Computed values

When orthorhombic GeZr2O6 in #71 is calculated with DFT-PBE, the formation energy from the elements is -2.49 eV atom⁻¹.
When rock-salt lanthanum monoselenide is calculated with DFT-PBEsol, the mean atomic volume is 27.3 Å³ per atom. Experiment gives it a volume of 27.60 Å³/atom (diffraction).
We ran DFT-PBE on rutile (titania) (+2.25% (001) biaxial strain) and found that its lowest zone-centre optic mode frequency (negative when imaginary) is -139.1 1/cm, its direction-averaged optical dielectric constant is 7.771 and its n∞ (orientational average) is 2.788. Measurements on unstrained TiO2 (rutile, P42/mnm) find an electronic permittivity of 7.33 (low temperature) and a refractive index of 2.6 (single crystal, at 1000 nm).
We ran SevenNet-0 (machine-learned potential) on monoclinic NiPtV in #15 (+2.4% (001) biaxial strain) and found that its mean atomic volume is 13.4 Å³ per atom.
When orthorhombic IrRu5MoW in #38 (+1.2% [100]/[001] shear strain) is calculated with MS2, the density of states within about 0.2 eV of the Fermi energy is 0.784 states/eV per atom, the E_strained − E_unstrained is 1.249 meV per atom and the τ is 2.396 GPa.
We ran PW91 on monoclinic V2LiNaSe4 in #10 and found that its theoretical bandgap is 0.00 eV.
When orthorhombic ZnCdF4 in #65 (-2% [100] uniaxial strain) is calculated with PET-OMAD-S+D3(BJ) (machine-learned potential), the mean atomic volume is 13.1 Å³ per atom.
When orthorhombic AlIn3Sc2N6 in #69 (+0.75% [010]/[001] shear strain) is calculated with DFT-PBE (remark: doubtful: the k-points may have missed a band edge, or a crossing of bands), the theoretical bandgap is 0.69 eV.
We ran revTPSS on tetragonal Zr5CN4 in #87 and found that its DOS(EF) is 0.264 states/eV per atom.
We ran PBE+D3(BJ) on In4TeSe2S in P3m1 (remark: doubtful: the gap is so narrow that the bands may be inverted) and found that its directionally averaged hole effective mass (harmonic mean) is 0.081 m_e.
When w-BN in P63mc (+3% biaxial strain in the (0001) plane) is calculated with PET-MAD-S 1.6 (machine-learned potential), the E_strained − E_unstrained is 31.55 meV per atom and the mean in-plane stress σ∥ (positive = tensile) is 26.99 GPa.
When monoclinic Ga4AsSb3 in #8 is calculated with TPSS, the theoretical bandgap is 0.00 eV. When GaAs0.25Sb0.75 (alloy, F-43m) is measured, the band gap is 0.68 eV (polycrystal, 300 K, optical).